Calculations on Na3AsS4(001) surface (#114) (film 7.2 angstroms in thickness) with DFT-PBE yield an E_vac − E_VBM of 6.23 eV. With HSE06@PBE, we obtain for an isolated sheet of skippenite (Bi2Se2Te) (#166) (thickness of 2 layers) an E_vac − E_VBM of 5.74 eV. With DFT-PBE, we obtain for WMo2AlN4(010) surface (#8) (film 6.2 angstroms in thickness) an E_vac − E_VBM of 4.01 eV. With WC, we obtain for the (100) surface of Cd2HgTe3 (I-4m2) (4.7 Å film) an E_vac − E_VBM of 5.32 eV. With DFT-PBE, we obtain for NaC(110) surface (#142) (film 4.8 angstroms in thickness) an E_vac − E_VBM of 4.63 eV. With DFT (LDA), we obtain for an isolated sheet of AlN (#187) (thickness of 4 layers) (remark: doubtful) an E_vac − E_VBM of 5.85 eV. When AlN (P63mc) is measured, the ionisation energy is 9.5 eV (air-exposed epitaxial film, unchanged after sputter and anneal, synchrotron ARUPS). Calculations on the (100) face of stishovite (SiO2) (film 16.9 angstroms in thickness) with revPBE+D3(BJ) yield an E_vac − E_VBM of 8.38 eV. In experiments on SiO2 (amorphous), the ionisation energy is 9.4 eV. Calculations on ordered GeS0.5Te0.5(010) surface (#8) (film 4.0 angstroms in thickness) with HSE06@PBE yield an E_vac − E_VBM of 5.38 eV. Calculations on a sheet of CrOCl (Pmmn) (2 layers) with LDA+U yield an E_vac − E_VBM of 6.48 eV. Calculations on MgCdHgTe3(010) surface (#44) (film 6.9 angstroms in thickness) with DFT-PBEsol yield an E_vac − E_VBM of 5.22 eV. Calculations on an isolated sheet of SnSSe (#8) (1-layer) with DFT (LDA) (remark: doubtful) yield an E_vac − E_VBM of 6.22 eV. With PBE0@PBE, we obtain for CdSn2O3(100) surface (#12) (film 13.7 angstroms in thickness) an E_vac − E_VBM of 5.04 eV. With WC, we obtain for the (010) surface of Bi4PO4Cl (C2/m) (3.9 Å film) an E_vac − E_VBM of 4.57 eV. With rev-vdW-DF2, we obtain for monoclinic Ga2O3(001) surface (film 5.6 angstroms in thickness) an E_vac − E_VBM of 7.02 eV. With HSE06@PBE, we obtain for PbSnSTe(11-20) surface (#160) (film 4.4 angstroms in thickness) an E_vac − E_VBM of 5.08 eV. With DFT (LDA), we obtain for a (001)-cut slab of LiF (thickness ~10 Å, Ag replacing the outermost Li atoms) an E_vac − E_VBM of 5.17 eV. Calculations on wurtzite ZnO(10-10) surface (#186) (film 8.5 angstroms in thickness) with DFT-PBE yield an E_vac − E_VBM of 5.83 eV. As measured, it has an ionisation energy of 8 eV ((10-10) face). Calculations on the (100) surface of HfZrO4 (I-4m2) (8.0 Å film) with r²SCAN+SOC yield an E_vac − E_VBM of 7.03 eV. Calculations on ordered GaP0.25As0.5Sb0.25(010) surface (#8) (film 8.2 angstroms in thickness) with DFT-PBE yield an E_vac − E_VBM of 4.92 eV. With BLYP, we obtain for Na2CdCl4(010) surface (#55) (film 17.7 angstroms in thickness) an E_vac − E_VBM of 7.14 eV. With DFT-PBE, we obtain for orthorhombic BaCl2(010) surface (film 4.7 angstroms in thickness) an E_vac − E_VBM of 7.86 eV. With rVV10, we obtain for an isolated sheet of SnBiSbTe4 (#160) (1-layer) (remark: doubtful) an E_vac − E_VBM of 5.23 eV. Calculations on HgMg2SeTe2(100) surface (#44) (film 6.7 angstroms in thickness) with PBEsol+D3 yield an E_vac − E_VBM of 5.38 eV. With DFT-PBE, we obtain for a sheet of HfZr2Se6 (R-3) (2 layers) an E_vac − E_VBM of 5.70 eV. Calculations on 4H-Ge(0001) surface (H-capped slab of thickness 13.1 Å) with DFT-PBE yield an E_vac − E_VBM of 4.35 eV. Calculations on the (001) face of galena (PbS) (film 17.7 angstroms in thickness) with DFT-PBEsol yield an E_vac − E_VBM of 4.40 eV. Experiment gives PbS (Fm-3m) an ionisation energy of 5 eV (photoemission threshold). Calculations on ordered AlP0.6As0.4(11-20) surface (#160) (film 5.9 angstroms in thickness) with DFT-HSE06 (remark: doubtful: the step to a band edge, which was taken from another method's bands, may not hold here) yield an E_vac − E_VBM of 5.94 eV. Calculations on Al2GaP2As(11-20) surface (#156) (film 3.9 angstroms in thickness) with SCAN yield an E_vac − E_VBM of 6.06 eV. Calculations on a (110) film of ZnS (about 10 Å thick, with O for the outermost S) with HSE06+D3(BJ) yield an E_vac − E_VBM of 6.18 eV. With revPBE, we obtain for CuPt-ordered GaP0.5As0.5(11-20) surface (film 6.0 angstroms in thickness) an E_vac − E_VBM of 5.15 eV. With DFT-PBEsol, we obtain for the (11-20) surface of KSbO3 (R-3) (5.4 Å film) an E_vac − E_VBM of 6.20 eV. Calculations on ordered Sc0.75Ga0.25N(100) surface (#139) (film 11.2 angstroms in thickness) with DFT-HSE06 yield an E_vac − E_VBM of 4.40 eV.